Task: estimate the HISS result for ZrNbSiC (P-6m2).
Answer: theoretical band gap 0.00 eV

Q: What does hybrid DFT (HSE06) give for orthorhombic Sr4SeTe3 (Cmmm)?
A: The theoretical band gap is 2.51 eV.

Task: estimate the M08-HX result for zinc blende cadmium selenide (ε_[110] = +1%, uniaxial).
Answer: theoretical band gap 3.72 eV
Measurements on unstrained CdSe (zincblende, F-43m) find a band gap of 1.7 eV (300 K).

Q: What does r²SCAN+D3(BJ) give for tetragonal Mg2NaKAs2 (P4mm)?
A: The theoretical band gap is 1.56 eV.

Task: estimate the hybrid DFT (HSE06) result for Sc5C3N (P63mc) (+4.5% shear strain between [0001] and [1-100]).
Answer: theoretical band gap 0.65 eV

Task: estimate the DFT (LDA) result for Cd2SnPbAs4 (I-42m).
Answer: theoretical band gap 0.00 eV

Q: What does SCAN+rVV10 give for trigonal CdCaO2 (P3121)?
A: The theoretical band gap is 1.89 eV.
In the lab, Cd0.5Ca0.5O (alloy, Fm-3m) shows an optical gap of 2.83 eV.

Q: What does DFT-PBEsol give for NaTaN2 (R-3m)?
A: The theoretical band gap is 1.27 eV.

Task: estimate the DFT-PBEsol result for 2H-silver (biaxially strained by -1% in the (11-20) plane).
Answer: theoretical band gap 0.00 eV
Experimentally, unstrained Ag (phase not stated) has a band gap of 0 eV (a metal, no gap).

Task: estimate the hybrid DFT (HSE06) result for orthorhombic AlGa3AsSb3 (Pmm2) (+2.4% (100) biaxial strain, out-of-plane dimension fixed).
Answer: theoretical band gap 0.52 eV

Q: What does hybrid DFT (HSE06) give for tetragonal potassium dichloroargentate (P-4m2)?
A: The theoretical band gap is 1.49 eV.

Q: What does HSEsol give for rhombohedral MnTi3Mo2 (R-3m)?
A: The theoretical band gap is 0.00 eV.